Within RPBE, SnSiO4 (space group P21/c) (at 8 GPa) is found to have a calculated energy gap of 2.57 eV.
monoclinic wolframite scandium niobate was studied in HSEsol, where its calculated energy gap equals 5.12 eV. As measured, it has an optical gap of 4.8 eV (from a fit with excitons, not a Tauc plot, at room temperature, by diffuse reflectance, on a powder).
Within optB88-vdW, Na3Y3Se5S (space group Cm) (at a pressure of 2 GPa) is found to have a calculated energy gap of 1.84 eV.
Within SevenNet-0+D3(BJ) (machine-learned potential), Y4P2O3 (space group P-6m2) is found to have a lowest optical phonon frequency at Γ (imaginary shown as negative) of -139.3 cm-1.
Within TPSS, LiV2O5 (space group Pnma) is found to have a magnetic moment per atom of 0.12 μ_B/atom.
PdNiAgIn2 (space group P3m1) (under biaxial strain of -1.5% in the (0001) plane) was studied in DFT-LDA, where its DOS near EF (about ±0.2 eV) equals 0.513 states/eV per atom.
HfTi4N5 (space group I4/m) (-4.5% biaxial strain in the (100) plane, other dimensions held) was studied in r2SCAN meta-GGA, where its calculated energy gap equals 0.00 eV.
InScN2 (space group P3m1) (at a pressure of 6 GPa) was studied in GLLB-SC, where its calculated energy gap equals 2.84 eV.